First-principles data

At the r2SCAN level, BaCaN4 [C2/m, no. 12] shows an energy of formation of -0.63 eV/atom. According to r2SCAN, AlBe2CuS4 [I-4, no. 82] has a bulk modulus of 94 GPa. According to r2SCAN, DyNi3OP3Y [P4/nmm, no. 129] has a shear modulus of 64 GPa and a Young's modulus of 166 GPa. According to r2SCAN, a (10-14)-oriented C2MoSc surface [P63/mmc, no. 194] has a work function of 3.80 eV. According to PBEsol, a (210)-oriented antifluorite diiridium phosphide surface has a work function of 5.37 eV. According to r²SCAN, at 300 K with vibrations, hexagonal ErGaO3 has a volume at 300 K with vibrations by r2SCAN of 12.11 Å³ per atom. At the Boltzmann equation in PET-MAD, on a structure that the potential relaxed and DFT didn't level, KS6VW2 [P-62m, no. 189] (temperature: 300) shows a share of the lattice thermal conductivity that is tunnelling between modes at 300 K by the Boltzmann equation in a learned potential of 0.70 %, a share of the heat-carrying phonons' scattering that is by four-phonon collisions at 300 K by the Boltzmann equation in a learned potential of 6.8 %, a free path beyond which half of the heat is carried at 300 K by the Boltzmann equation in a learned potential of 69.4 nm, a lattice thermal conductivity along a at 300 K by the Boltzmann equation in a learned potential of 15.80 W/(m K), a lattice thermal conductivity along b at 300 K by the Boltzmann equation in a learned potential of 15.80 W/(m K) and a lattice thermal conductivity along c at 300 K by the Boltzmann equation in a learned potential of 1.13 W/(m K). According to r2SCAN, rock salt calcium monotelluride has an energy of formation of -1.93 eV/atom. As measured, it has a formation enthalpy of -272.1 kJ/mol. At the r2SCAN level, a (112)-oriented Ag2Mg5Sb4 surface [I-4, no. 82] shows a surface energy of 0.43 J/m2. According to HSE06, NaGa3N3H [P3m1] has an energy of formation of -0.44 eV/atom. According to LDA, B5La3Rh9Si [P-62m, no. 189] has a volume of 13.6 Å³/atom. At the r2SCAN level, As6CrSi12 [R-3, no. 148] shows a density of 3.33 g/cm³, an energy above competing phases of 338 meV/atom, a cohesive energy of 3.82 eV/atom and a states at Fermi level of 0.20 per eV per atom. At the r2SCAN level, Ni3B (trinickel boride) [R-3c, no. 167] shows a bulk modulus of 211 GPa. At the r²SCANh level, Zn3As2 (trizinc diarsenide) [Cmcm, no. 63] shows a volume of 20.0 Å³/atom. Experiment gives Zn3As2 (Pn-3m) a volume of 19.61 Å³/atom (diffraction). At the HSE06 level, HfO12Ti5 [Cmmm, no. 65] shows a calculated band gap of 3.53 eV. At the HSE06 fit to orders level, Fe2O3 (iron sesquioxide) [C2/c, no. 15] (transition: Curie) shows a Curie-Weiss temperature by the fit to orders in HSE06 of -1235 K. In the lab, Fe2O3 (α, R-3c) shows a Curie-Weiss temperature of -2940 K (from susceptibility well above the Néel temperature). At the r²SCAN+rVV10 level, a (211) slab of SnO (tin(II) oxide) [P213, no. 198] shows a surface energy of 0.59 J/m2. According to r²SCAN+rVV10, H4Li2Pd [I4/mmm, no. 139] has a net moment of 0.00 μB/atom. At the r2SCAN level, MgRuSe4 [P21/c, no. 14] shows an energy of formation of -0.69 eV/atom. At the r2SCAN level, B24C4MgMn [Imm2, no. 44] shows a volume of 7.2 Å³/atom. At the HSE06 level, CoO4V [Cmcm, no. 63] shows a calculated least direct gap of 3.28 eV. At the PBEsol level, Ca3YO4 [I4/mmm] shows a net moment of 0.00 μB/atom. At the HSE06 level, CdCs2Te2 [Ibam, no. 72] shows a calculated band gap of 2.84 eV. According to r2SCAN, NTi3 [R-3c, no. 167] has an energy of formation of -1.07 eV/atom. At the r²SCAN+rVV10 level, BaKO12Sc2Sr2W2 [P-4m2, no. 115] shows an energy of formation of -3.14 eV/atom. According to r2SCAN, Ge13Os4Re4 [C2/c, no. 15] has a density of 12.63 g/cm³, an energy above competing phases of 76 meV/atom and a cohesive energy of 5.35 eV/atom. According to r²SCAN+U, BaSrFeWO6 [C2] has a density of 7.06 g/cm³ and an energy above competing phases of 13 meV/atom. According to r2SCAN, Mg2Sb2Te5 [P-3m1, no. 164] has a volume of 30.9 Å³/atom. At the r2SCAN level, Sc2MgIr2Sb2 [R-3m] shows a bulk modulus of 89 GPa. According to r2SCAN, a (0001)-oriented BaCdP2Sn surface [R-3m, no. 166] has an ionization energy of 4.60 eV. According to G₀W₀@PBEsol, LuSe (lutetium monoselenide) [P-6m2, no. 187] (start: PBEsol) has a lifetime of electrons at 2 eV by G0W0 from PBEsol of 5.6 fs, an inelastic mean free path of electrons at 2 eV by G0W0 from PBEsol of 2.7 nm and an inelastic mean free path of electrons at 5 eV by G0W0 from PBEsol of 0.7 nm. According to r2SCAN, InPRh2 [Pmmn, no. 59] (spin-orbit: if heavy) has a resistivity at 300 K of a square wire 8 nm wide in r2SCAN, with any correction for spin-orbit coupling of 23.4 μΩ cm.